[MACE-MPA-0 (machine-learned potential)] Ba2MgRh (R3m) (remark: without LO-TO splitting): highest zone-center phonon = 261 cm⁻¹
[HSE06+BSE] CsZnBiBr6 (P312): binding energy of the lowest direct exciton = 0.995 eV, energy of the lowest bright exciton = 3.426 eV, refractive index at 589 nm with excitons = 2.203
[SG4] L12 HfPt3 (Pm-3m, #221), biaxially strained by -1.5% in the (001) plane: volume = 15.5 Å³ per atom; vs experiment: unstrained HfPt3 (P63/mmc): volume 15.83 Å³/atom (diffraction)
[r2SCAN meta-GGA] CaIn2SnO6 (R3, #146), biaxially strained by -0.75% in the (10-10) plane (remark: without LO-TO splitting): highest zone-center phonon = 624 cm⁻¹
[HSE06 hybrid DFT] BaCuZnAs2 (I-4m2): calculated band gap = 0.00 eV
[WC] Zr6AuGa (Pm-3, #200): density of states within about 0.2 eV of the Fermi level = 0.929 states/eV per atom
[PET-OMAD-S (machine-learned potential)] KNaSe (F-43m): bulk modulus = 20 GPa
[r2SCANh] Al5P3As2 (R3m): calculated band gap = 2.18 eV